Simulation summary

compound  space group  case  theory  remark  result  measured
AlNb3C2(10-10) slab  P63/mmc, hexagonal  -  LDA  -  work function Φ 4.2 eV  -
Zr4N(010) slab  Cmce, orthorhombic  -  PBEsol  -  work function Φ 3.4 eV  -
stannite SnZnAg2S4  -  -  HSE06  -  calculated Eg^dir 1.35 eV  -
Bi4Si3O12  I-43d, cubic  -  HSE06  -  calculated Eg^dir 5.40 eV  optical gap 4.35 eV (single crystal, transmission cut-off wavelength)
Pt7Ti3  C2/m, monoclinic  P at an interstitial site (P_i)  r²SCAN  -  P–host binding energy for a single guest atom -2.05 eV; ΔV on adding one P atom 19.7 Å³; change in total magnetic moment of the cell on adding one P atom 1.91 Bohr magnetons  -
In2Ag2Se3S  C2, monoclinic  -  HSE06+D3  -  calculated energy gap 1.2 eV  -
W17Zn18AgN36(11-1) slab  P-6m2, hexagonal  -  r²SCAN  perhaps lowered by a distortion  γ_surf 1.8 J m-2  -
VS  P63/mmc  -  r²SCAN  -  ΔEf -1.3 eV atom⁻¹  formation enthalpy -188 kJ/mol (B8, 298 K)
Pd5BaAs2  Immm, orthorhombic  -  r²SCAN  -  mass per unit volume 8.98 g cm⁻³; energy above the lowest-energy combination of other phases 27 meV atom⁻¹; E_coh 4.15 eV atom⁻¹; electronic density of states at the Fermi level N(EF) 0.66 per eV per atom  -
Ag2SnSe3  Cmc21  -  r²SCAN  -  mass per unit volume 5.66 g cm⁻³; energy above the lowest-energy combination of other phases 7 meV atom⁻¹; E_coh 3.05 eV atom⁻¹  Ag2SnSe3 (cubic): density 7.02 g/cm³ (synthesized at 6.5 GPa and 1000 C)
Ta2O5  Pmmn, orthorhombic  -  DD-r2SCANH with spin-orbit coupling  -  bandgap difference (lowest direct − fundamental, DD-r2SCANH) 0.63 eV  -
Ca2Au6Ge3  P-62m  -  r²SCAN  -  ΔEf -0.4 eV atom⁻¹  -